First-principles data

Formula; Space group; System; Functional; Volume [Å³ per atom]; measured
In2AlGaSe6; P1; at 6 GPa; PET-OMAD-S+D3(BJ) (machine-learned potential); 22.1; -
monoclinic BiYNa2Te4; P2/m; -; DFT-PBEsol; 31.4; -
MgCu2GeTe4; I-42m; -; MACE-MPA-0 (machine-learned potential); 29.5; -
tetragonal Cr7Mn; I4/mmm; -; PET-OMat-S (machine-learned potential); 11.5; -
tetragonal GaIr2Zr; I4/mmm; -; DFT-HSE06; 15.7; -
tetragonal AlTiY2C; P4/mmm; -; DFT (LDA); 19.1; -
rhombohedral MnNi; R-3m; -; DFT-r2SCAN; 12.2; MnNi (P4/mmm): volume 11.89 Å³/atom (diffraction)
In2SnTe; I-42d; -; SevenNet-0 (machine-learned potential); 37.9; -
scheelite-type WBaO4; -; (001)-plane biaxial strain: +2%; DFT-r2SCAN; 17.2; -
hexagonal ZnPtHf; P-62m; -; DFT-HSE06; 17.2; -
orthorhombic SnBaO3; Cmcm; -; rigid-ion Morse (force field); 14.7; SnBaO3 (Pm-3m): volume 13.87 Å³/atom (diffraction)
cubic TaHfBa2O6; Fm-3m; -; DFT-PBEsol; 13.9; -